First-principles data

Crystal & Symmetry & System & expt. & Method & Remark & Result \\
\hline
In$_4$Al$_2$P$_3$As$_3$ & Pmm2, no. 25 & -2% isotropic strain within the (001) plane & - & HSE06@PBE & - & calculated smallest direct gap 1.407 eV \\
wurtzite SiGe & - & -1.2% strain applied along the [0001] axis & Si0.5Ge0.5 (diamond-type random alloy, Fd-3m): highest zone-centre phonon 490 cm⁻¹ (film, 300 K, Raman scattering) & GFN1-xTB (tight binding) & without LO-TO splitting & highest phonon wavenumber at q = 0 (without LO–TO splitting) 338 cm-1 \\
In2AlP3 & P3m1 & - & - & HSE06@PBE & - & calculated smallest direct gap 1.973 eV \\
SnGe & P6$_3$/mmc, no. 194 & - & - & GFN1-xTB (tight binding) & - & atomic volume 21 Å^3/atom \\
MoSSe & P$\bar{6}$m2, no. 187 & -0.5% strain applied along the [11$\bar{2}$0] axis & - & PBE+D3(BJ) & - & unit cell dimension c 12.39 Å; theoretical density 6.242 g/cm^3; mean nearest-neighbour distance 2.461 Å; shortest S nearest-neighbour distance 2.411 Å; longest S–neighbour distance in the first coordination sphere 2.415 Å; mean lateral strain ε$_{lat}$ 0.090 % \\
SnSSe & P$\bar{3}$m1, no. 164 & -0.8% isotropic strain within the (0001) plane & - & LDA & - & strain-induced change in total energy 1.375 meV/atom; average of the two in-plane principal stresses (tension taken as positive) -1.121 GPa \\
LuCeSn$_6$ & P4/mmm, no. 123 & - & - & PBEsol & doubtful: it includes the strain energy of another functional's geometry & formation energy per atom -0.5 eV atom⁻¹ \\
YAlO$_3$ & R32, no. 155 & - & - & MACE-MPA-0 (machine-learned potential) & without LO-TO splitting & highest phonon wavenumber at q = 0 (without LO–TO splitting) 710 cm-1 \\
Ga$_6$TeSe$_2$S$_3$ & - & ultrathin sheet, +1.6% uniaxial strain along the shortest lattice vector & - & LDA & - & hole effective mass m$_h$* harmonically averaged over directions 2.282 m₀ \\
Ru$_5$GeSi$_4$ & R$\bar{3}$m, no. 166 & +3.6% shear deformation between [1$\bar{1}$00] and [11$\bar{2}$0] & - & LDA & - & density of electronic states g(E) within roughly 0.2 eV on either side of the Fermi level 0.148 states/eV per atom \\
TaNb$_3$S$_8$ & P2/m, no. 10 & - & - & SevenNet-l3i5 (machine-learned potential) & - & bulk modulus 63 GPa \\
WGeSi & Cm, no. 8 & - & - & SevenNet-l3i5 (machine-learned potential) & - & VRH shear modulus G 91.58 GPa; Young's modulus E in the Hill approximation 238.4 GPa; polycrystalline Poisson's ratio ν (Hill average) 0.302; isotropic aggregate V$_P$ 5.458 km/s; speed of sound (shear waves, polycrystal) 2.909 km/s; Debye temperature from elastic constants 396.3 K \\
In$_3$Ga$_3$NAs$_5$ & Pm, no. 6 & -1.6% strain applied along the [001] axis & - & PET-OMat-S (machine-learned potential) & - & atomic volume 24 Å^3/atom \\
SnSi$_3$O$_8$ & C2, no. 5 & - & - & PBE+D3 & doubtful: it includes the strain energy of another functional's geometry & formation energy per atom -2.4 eV atom⁻¹ \\
C15b ZrNi$_5$ & - & -2.4% isotropic strain within the (111) plane & - & EAM (force field) & - & atomic volume 12 Å^3/atom \\
Pt$_3$Ag & Cmmm, no. 65 & - & - & PBE & doubtful & Fermi velocity averaged over the Fermi surface 4.629 10⁵ m/s \\
Au$_2$WS$_4$ & P$\bar{4}$2m, no. 111 & -1.5% strain applied along the [110] axis & - & GW (G₀W₀@PBEsol) & - & calculated smallest direct gap 1.741 eV \\
Ga$_5$P$_4$As & R3m, no. 160 & +3% shear deformation between [0001] and [1$\bar{1}$00] & - & PBE & - & strain-induced change in total energy 2.568 meV/atom; shear stress 1.273 GPa \\
CdMg3O4 & P3m1 & - & - & PET-OMat-S (machine-learned potential) & - & wavenumber of the lowest-lying optical phonon at the Brillouin zone centre (negative if imaginary) 67.60 cm-1 \\
IrCu$_6$Al & R$\bar{3}$m, no. 166 & -3% isotropic strain within the (0001) plane & - & LDA & - & density of electronic states g(E) within roughly 0.2 eV on either side of the Fermi level 0.482 states/eV per atom; strain-induced change in total energy 24.99 meV/atom; average of the two in-plane principal stresses (tension taken as positive) -11.66 GPa \\
CaF2-type PtGa$_2$ & - & -0.8% isotropic strain within the (001) plane & - & r²SCAN & without LO-TO splitting & highest phonon wavenumber at q = 0 (without LO–TO splitting) 171 cm-1 \\
LiMgCl$_2$ & P4/mmm, no. 123 & at 10 GPa & - & LDA & - & calculated energy gap 0.0 eV \\
HfZrO$_4$ & Pc, no. 7 & - & - & PBEsol & - & lattice parameter along the a axis 5.027 Å; b 5.230 Å; unit cell dimension c 5.048 Å; theoretical density 8.351 g/cm^3; mean nearest-neighbour distance 2.060 Å; ∠(a, c) of the conventional cell 90.37 deg \\
Cu2PF & P-4m2 & - & - & vdW-DF-cx & doubtful: it relaxed to a cell whose proportions differ from the given one's by over 8%; without LO-TO splitting & highest phonon wavenumber at q = 0 (without LO–TO splitting) 398 cm-1 \\
HfSi2N4 & Cc & -3.6% uniaxial strain along [100], other dimensions held & - & PBE0@PBE & - & calculated smallest direct gap 3.969 eV \\
Te-I & - & -1.5% isotropic strain within the (10$\bar{1}$0) plane & - & r2SCAN+D4 & - & wavenumber of the lowest-lying optical phonon at the Brillouin zone centre (negative if imaginary) 87.66 cm-1 \\
Ni$_3$Cu$_3$Sn$_2$ & R$\bar{3}$m, no. 166 & at 10 GPa & - & PBE & - & lattice parameter along the a axis 4.184 Å; unit cell dimension c 20.51 Å; theoretical density 9.678 g/cm^3; mean nearest-neighbour distance 2.513 Å; shortest Cu nearest-neighbour distance 2.475 Å; longest Cu–neighbour distance in the first coordination sphere 2.934 Å \\
CdZn3S3Se & R3m & -1.5% uniaxial strain along [0001] & - & HSE06@PBE & - & calculated smallest direct gap 2.523 eV \\
alpha-GeS & - & +3% isotropic strain within the (100) plane & unstrained GeS (Pnma): smallest direct gap 1.6 eV (single crystal, room-temperature absorption) & GW (G₀W₀@PBE) & - & calculated smallest direct gap 1.978 eV \\
GeSi$_2$O$_6$ & C2/c, no. 15 & - & - & MACE-MPA-0 (machine-learned potential) & - & atomic volume 11 Å^3/atom \\
Co$_3$RhAl$_4$ & Im$\bar{3}$m, no. 229 & biaxially strained by -2.25% in the (110) plane, cell otherwise fixed & - & PBE & - & mean nearest-neighbour distance 2.452 Å; shortest Al nearest-neighbour distance 2.452 Å; longest Al–neighbour distance in the first coordination sphere 2.490 Å \\
ReO3-type WO$_3$ & - & -2% strain applied along the [110] axis & - & vdW-DF-C09 & - & hole effective mass m$_h$* harmonically averaged over directions 1.617 m₀; strain-induced change in total energy 3.889 meV/atom; uniaxial stress (tension positive) -4.461 GPa \\